Calculated properties

## h-BN [P63/mmc], -4.5% (0001) biaxial strain
GFN1-xTB (tight binding) results
atomic volume: 8 Å³/atom
measured: unstrained BN (P63/mmc): volume 9.04 Å³/atom (diffraction)

## Cs2RbCrF6 [Fm-3m]
r2SCAN meta-GGA results
magnetization M: 0.3 μB/atom

## ScSbSe3, sheet, -0.8% biaxial strain in its plane
DFT-LDA results
remark: doubtful
CBM depth below vacuum: 5.3 eV

## WMo2CrC4 [Amm2]
HSE06 hybrid DFT results
density of states within about 0.4 eV of the Fermi energy: 0.167 states/eV per atom